{"formula": "tetragonal Ag3SiTe4", "sg": "I-42m, #121", "case": "substitutional I on the Te site, 1 in 16", "xc": "r²SCAN", "a [angstrom]": 6.287, "c-axis length [angstrom]": 12.51, "average bond length at the dopant site (4 nearest neighbors) [angstrom]": 2.980, "ΔV/V (per-atom volumes) [%]": 1.221}
{"formula": "monoclinic TcKCl3", "sg": "Cc, #9", "case": "neutral Tc interstitial, 40-atom cell", "xc": "r²SCAN", "maximum host-atom displacement Δr_max [angstrom]": 1.515}
{"formula": "orthorhombic Sc3Te4", "sg": "Cmmm, #65", "xc": "MS-PBEl", "density of states N(E) averaged over approximately EF ± 0.4 eV [states/eV per atom]": 0.388}
{"formula": "trigonal FeRbO6I", "sg": "P312, #149", "case": "(11-20) slab, 7.5 Å film", "xc": "r²SCAN", "E_vac − E_VBM [eV]": 6.74}
{"formula": "MnP-type palladium monosilicide", "sg": "Pnma, #62", "case": "(110) slab, 7.3 Å film", "xc": "OFR2", "remark": "doubtful: it includes the strain energy of another functional's geometry", "surface energy γ [J m-2]": 1.47}
{"formula": "Ca4IrO6", "sg": "R-3c", "case": "Ga substituting for Ir, 1 in 4", "xc": "r²SCAN", "cell spin magnetic moment [Bohr magnetons]": 4, "highest spin magnetic moment among all atomic sites [Bohr magnetons]": 0.716}
{"formula": "orthorhombic MgCs2BrCl3", "sg": "Immm, #71", "xc": "r²SCAN", "shear sound speed (polycrystalline) [km/s]": 1.558, "Debye temperature derived from elastic moduli [K]": 161.5}
{"formula": "tetragonal PtRh3", "sg": "I4/mmm, #139", "case": "(100) slab, 7.6 Å film", "xc": "PBEsol", "electron work function [eV]": 5.38}
{"formula": "tetragonal ordered Mg0.25Cd0.75Po", "sg": "I-42m, #121", "xc": "GAM", "remark": "doubtful: the k-points may have missed a band edge, or a crossing of bands", "computed energy separation between the highest filled and lowest empty states [eV]": 0.036}
{"formula": "CoSb2O3Br2", "case": "substitutional S on the O site (site 2 of 2) in a sheet, 1 in 12", "xc": "r2SCAN+rVV10", "remark": "not the ground state; doubtful", "E_vac − E_VBM [eV]": 5.94}
{"formula": "TiSn7O16", "sg": "C2", "xc": "HSE06", "mean interatomic distance between titanium and its 6 nearest neighbouring atoms [angstrom]": 1.984, "mean interatomic distance between tin and its 6 nearest neighbouring atoms [angstrom]": 2.064}
{"formula": "rhombohedral Mn3Cr3Te8", "sg": "R-3m, #166", "case": "substitutional Fe on the Mn site (6-fold site), 1 in 6", "xc": "PBEsol", "density of states N(E) averaged over approximately EF ± 0.4 eV [states/eV per atom]": 0.619, "near-EF spin polarization [%]": -19.89, "cell spin magnetic moment [Bohr magnetons]": 40.85, "highest spin magnetic moment among all atomic sites [Bohr magnetons]": 4.042}
{"formula": "monoclinic Ga2Mg3GeO8", "sg": "Cm, #8", "case": "neutral O vacancy (site 1 of 8), 28-atom cell, from the pure elements", "xc": "WC", "remark": "doubtful: it includes the strain energy of another functional's geometry", "defect formation energy [eV]": 4.79}
{"formula": "rhombohedral dilanthanum trisulfide", "sg": "R-3c, #167", "xc": "rSCAN", "formation enthalpy [eV/atom]": -2.45, "observed": "La2.667S4 (alloy, I-43d): formation enthalpy -1613 kJ/mol"}
{"formula": "Nb6IrSn", "sg": "Pm-3", "case": "Ga substituting for Sn, 1 in 4", "xc": "PBEsol", "density of states N(E) averaged over approximately EF ± 0.4 eV [states/eV per atom]": 1.014}
{"formula": "Al3CuNi2Y3", "case": "(10-10) film, about 12 Å thick (on the ordered crystal's own axes), with La for the outermost Y", "xc": "HSE12", "density of states N(E) averaged over approximately EF ± 0.2 eV [states/eV per atom]": 0.523}